Computed values

| formula | symmetry | system | theory | remark | result | measured |
|---|---|---|---|---|---|---|
| Cr3Si | Pm-3n | - | DFT (PBE) | - | volume 11.5 Å³/atom | volume = 11.81 Å³/atom (diffraction) |
| Pb2SeTe | Pm | point defect Te_i^0, 24-atom host supercell | DFT (PBE) | - | largest shift of a host atom 1.499 Å | - |
| InGaSeTe | Pm | - | r²SCAN+D4 | - | theoretical band gap 0.62 eV | - |
| GeNiSi(110) slab | F-43m | film thickness 9.8 Å | DFT (PBEsol) | - | density of states within about 0.2 eV of the Fermi level 0.337 states/eV per atom | - |
| Cr2Al | - | (110)-oriented slab, approx. thickness 8 Å, Si instead of the outermost Al | DFT (PBEsol) | - | density of states within about 0.2 eV of the Fermi level 0.853 states/eV per atom | - |
| zinc-blende GaP | F-43m | (110) surface, 3.8 Å film | PBE+D4 | - | theoretical band gap 1.85 eV | bulk GaP (F-43m): band gap = 2.35 eV (an indirect gap, at 1.3 K) |
| Ru2Ni3PtAl6 | Cm | - | DFT (PBEsol) | - | formation energy -0.75 eV/atom | - |
| tetradymite-type Sb2SeTe2 | R-3m | freestanding sheet, N = 3 layers | hybrid DFT (HSE06) | - | theoretical band gap 0.44 eV | bulk Sb2SeTe2 (R-3m): band gap = 0.34 eV (296 K, optical transmission) |
| SnGeSi2O8 | Imm2 | neutral H interstitial, 36-atom cell, from the pure elements | DFT (r2SCAN) | - | formation energy 2.56 eV | - |
| Li2PdAl(110) slab | F-43m | film thickness 10.8 Å | DFT (PBE) | - | work function 3.78 eV | - |
| LiZnPS4 | I-4 | point defect Si_P, 1 of 5 replaced | DFT (PBEsol) | doubtful | substitution energy 0.04 eV | - |
| W3Mo2Si10(001) slab | Fmmm | film thickness 11.4 Å | MACE-MPA-0 (machine-learned potential) | - | surface energy 1.96 J/m2 | - |
| V2NbB2C | P-3m1 | - | MACE-MPA-0 (machine-learned potential) | - | elastic constant C44 204.2 GPa; highest zone-centre vibration of the computed cell 643.4 cm⁻¹; energy of mixing from V2NbC3 and V2NbB3 in the P-3m1 structure 2.837 meV/atom | - |
| cubic perovskite SrTiO3 | - | point defect Ni_Ti, 1 of 8 replaced | DFT-LDA | - | lattice constant a 3.840 Å; mean distance from the doped site to its 6 nearest neighbours 1.874 Å; change in volume per atom -1.655 % | - |
| CaN2 | - | (100) film, about 9 Å thick, with Sr for the outermost Ca | DFT (PBE) | - | mean distance to the nearest neighbour 1.620 Å; height between the outermost atoms 7.520 Å; distance from a replaced site to the nearest atom of the rest of the film 2.397 Å | - |
| Pt2CuAl6 | P-3m1 | neutral Pt-on-Al antisite (next to 6 Al, 3 Cu and 1 Pt), 36-atom cell | DFT (r2SCAN) | - | mean outward shift of the defect site's first shell of neighbours -0.022 Å; largest shift of a host atom 0.149 Å | - |
| SiC | R3m | (111) biaxial strain, ε∥ = -1% | DFT (PBEsol) | - | theoretical widest gap near the Fermi level 1.176 eV; theoretical gap between filled and empty levels 1.176 eV | unstrained SiC (α, P63mc): band gap = 3.0 eV (300 K) |
| Sr5CaNb2O8 | I4/mmm | - | DFT (r2SCAN) | - | density of states within about 0.4 eV of the Fermi level 0.492 states/eV per atom | - |
| In3NP2 | P3m1 | - | DFT (r2SCAN) | - | formation energy -0.11 eV/atom | - |
| W2Se3Te | P3m1 | point defect Cl_Se (site 2 of 3), 8.33% Cl-doped | optB88-vdW | - | theoretical widest gap near the Fermi level 0.714 eV; theoretical gap between filled and empty levels 0.000 eV | - |
| rock-salt MgO | - | point defect v_Mg^0, 54-atom host supercell | DFT-LDA | doubtful: the moment doesn't fit the electron count, so bands are partly filled on this k-mesh | net spin moment of the cell 1.784 μB; largest spin moment on one atom 0.141 μB | - |
| MgZnO2(10-10) slab | R-3m | film thickness 3.5 Å | DFT (PBE) | - | mean distance to the nearest neighbour 1.987 Å; distance between the film's outermost nuclei 2.344 Å; shortest distance between two atoms 1.963 Å | - |
| RuZnB4 | Pmm2 | - | DFT (PBE) | - | lowest optical phonon at the zone centre (negative if imaginary) 84.78 cm⁻¹ | - |
| BaYbPBr(11-20) slab | R3m | film thickness 4.4 Å | DFT (r2SCAN) | doubtful: it includes the strain energy of another functional's geometry | surface energy 0.56 J/m2 | - |